Simulation summary

Within DD-r2SCANH, corundum (Al2O3) is found to have a calculated E_gap of 10.49 eV. As measured, it has a band gap of 8.8 eV.

Within r2SCAN, LaAlSi (space group I41md, tetragonal) is found to have a shear elastic modulus of 59.5 GPa and a Young modulus of 144 GPa.

InTaS3I (space group P21/m, monoclinic) was studied in r2SCAN+rVV10, where its atomic volume equals 25.0 Å³ per atom.

MgHf2Ga2 (space group P4/mbm) was studied in PBE, where its total magnetic moment per atom equals 0.00 μ_B/atom.

Ti2Br (space group R-3m, rhombohedral) was studied in HSE06+D3, where its calculated E_gap equals 0.00 eV.

Within PBE, NaBeN (space group P63/mmc, hexagonal) is found to have a calculated direct band gap of 0.93 eV.

Within r2SCAN, Ca2Rh3Si (space group R-3m) is found to have an atomic volume of 17.1 Å³ per atom.

Within PBE, perovskite LiNiH3 is found to have a compression modulus of 92 GPa.